Computed values

PBEsol run on monoclinic ScRh3Co3P4 [Pm, monoclinic] finished: mean atomic volume = 12.4 Å³/atom
PET-OMat-S+D3(BJ) (machine-learned potential) run on Na2SnMoO6 [R-3] finished: lowest zone-centre optic mode frequency (negative when imaginary) = 74.49 cm^-1
MACE-MPA-0 (machine-learned potential) run on tetragonal ordered ZnSe0.25Te0.75 [P-4m2, tetragonal] finished: elastic stiffness constant C44 = 29.61 GPa, ν_H = 0.306, polycrystalline longitudinal elastic wave velocity v_l = 3.783 km/s, polycrystalline transverse sound velocity = 2.001 km/s, Debye temperature Θ_D from the average sound velocity = 218.5 K
SevenNet-l3i5 (machine-learned potential) run on cubic Laves phase ScNi2 finished: enthalpy of formation = -0.55 eV/atom; vs observed: formation enthalpy = -129 kJ/mol (powder, direct synthesis calorimetry)
HSE06@PBE run on CuPt-ordered GaP0.5As0.5 [R3m, rhombohedral] finished: calculated bandgap = 1.80 eV; vs observed: GaP0.5As0.5 (alloy, F-43m): band gap = 2.0 eV (300 K)
r2SCAN+rVV10 run on FeNbAs2Cl2 [P-6m2] (remark: doubtful: it includes the strain energy of another functional's geometry) finished: enthalpy of formation = -0.48 eV/atom
PBE run on orthorhombic TaNb2C3 [Immm, orthorhombic], on the lattice of TaNb2N3 finished: density of states within about 0.2 eV of the Fermi energy = 0.327 states/eV per atom
SevenNet-l3i5 (machine-learned potential) run on B1 HfN, +0.5% biaxial strain in the (001) plane finished: mean atomic volume = 11.8 Å³/atom; vs observed: unstrained HfN (Fm-3m): volume = 11.53 Å³/atom (diffraction)
PET-MAD-S 1.6 (machine-learned potential) run on hexagonal LaI3 [P63/m, hexagonal] finished: mean atomic volume = 40.0 Å³/atom
BLYP run on HfZrMo4N6 [R3] (remark: doubtful: it includes the strain energy of another functional's geometry) finished: enthalpy of formation = -0.88 eV/atom
LDA run on orthorhombic LiBiZr2Se6 [Pmm2, orthorhombic], at 0.5 GPa finished: calculated bandgap = 0.25 eV
PET-OMAD-S (machine-learned potential) run on hexagonal Mg4PBr5 [P-62m, hexagonal] finished: lowest zone-centre optic mode frequency (negative when imaginary) = 41.28 cm^-1
r2SCAN run on beta-Si3N4, -2.25% biaxial strain in the (10-10) plane finished: calculated bandgap = 5.12 eV; vs observed: unstrained Si3N4 (amorphous): band gap = 5.0 eV (298 K)
PBE+D3(BJ) run on Zr4SSe6Te [P3m1], +1% biaxial strain in the (0001) plane finished: calculated bandgap = 0.00 eV
rSCAN run on WMoSeS2Te, nanosheet (remark: doubtful) finished: EA = 4.60 eV
PBEsol run on SnTe, nanosheet, +0.75% uniaxial strain in its plane, at right angles to a shortest lattice vector finished: mean nearest-neighbour distance = 2.884 Å, height difference Δz between the highest and lowest atoms = 3.131 Å, d_min(Sn–first shell) = 2.884 Å, longest Sn bond length in the first coordination shell = 3.180 Å, lateral strain ε_lat (in-plane) = -0.409 %